- Fe6Pd5Pt (Immm): DFT (r2SCAN) shear modulus 75.9 GPa, elastic modulus (E) 200 GPa, Poisson's ratio 0.32, ρ_calc 10.7 g cm⁻³, bulk modulus (K) 185 GPa, universal anisotropy index A^U 0.93
- VNi2Ru (P4/mmm, No. 123): DFT (r2SCAN) shear modulus 127 GPa, elastic modulus (E) 326 GPa, Poisson's ratio 0.28, ρ_calc 9.50 g cm⁻³, bulk modulus (K) 249 GPa, universal anisotropy index A^U 0.97
- C7H11MnN5O7 (P-1, No. 2): r²SCAN+rVV10 shear modulus 7.9 GPa, elastic modulus (E) 21.1 GPa, Poisson's ratio 0.34, ρ_calc 1.90 g cm⁻³, bulk modulus (K) 17.3 GPa, universal anisotropy index A^U 3.3
- HfTi6Sn4 (R-3m, No. 166): DFT (r2SCAN) shear modulus 45.0 GPa, elastic modulus (E) 119 GPa, Poisson's ratio 0.32, ρ_calc 7.33 g cm⁻³, bulk modulus (K) 109 GPa, universal anisotropy index A^U 2.1
- Hf6In2N (Fm-3m): DFT (r2SCAN) shear modulus 45.7 GPa, elastic modulus (E) 123 GPa, Poisson's ratio 0.35, ρ_calc 12.5 g cm⁻³, bulk modulus (K) 135 GPa, universal anisotropy index A^U 1.8
- CuAu-ordered copper indium ditelluride: r²SCAN+rVV10 shear modulus 21.4 GPa, elastic modulus (E) 56.5 GPa, Poisson's ratio 0.32, ρ_calc 6.03 g cm⁻³, bulk modulus (K) 52.4 GPa, universal anisotropy index A^U 0.81 [lab value: CuInTe2 (chalcopyrite, I-42d): Young's modulus = 64 GPa (ultrasound), density = 6.1 g/cm³; CuInTe2 (I-42d): Poisson's ratio = 0.313, bulk modulus = 36 GPa]
- Ca2NiAuN (P4/mmm, No. 123): DFT (r2SCAN) shear modulus 43.9 GPa, elastic modulus (E) 112 GPa, Poisson's ratio 0.28, ρ_calc 6.50 g cm⁻³, bulk modulus (K) 81.0 GPa, universal anisotropy index A^U 0.85
- Ag2Sn3Se4 (C2/m): r²SCAN+rVV10 shear modulus 20.5 GPa, elastic modulus (E) 52.9 GPa, Poisson's ratio 0.29, ρ_calc 6.64 g cm⁻³, bulk modulus (K) 40.3 GPa, universal anisotropy index A^U 2.3
- ScRh2Sn (I4/mmm): DFT (r2SCAN) shear modulus 79.6 GPa, elastic modulus (E) 207 GPa, Poisson's ratio 0.30, ρ_calc 9.37 g cm⁻³, bulk modulus (K) 172 GPa, universal anisotropy index A^U 0.48
- TlCuThSe3 (Cmcm): r²SCAN+rVV10 shear modulus 16.2 GPa, elastic modulus (E) 42.5 GPa, Poisson's ratio 0.31, ρ_calc 7.57 g cm⁻³, bulk modulus (K) 35.4 GPa, universal anisotropy index A^U 5.2
- CuNiMnS4 (Imma, No. 74): DFT (r2SCAN) shear modulus 40.8 GPa, elastic modulus (E) 107 GPa, Poisson's ratio 0.31, ρ_calc 4.49 g cm⁻³, bulk modulus (K) 95.7 GPa, universal anisotropy index A^U 0.34
- Mg3IrPt2In3 (P-62m, No. 189): DFT (r2SCAN) shear modulus 22.9 GPa, elastic modulus (E) 62.5 GPa, Poisson's ratio 0.36, ρ_calc 9.99 g cm⁻³, bulk modulus (K) 40.7 GPa, universal anisotropy index A^U 12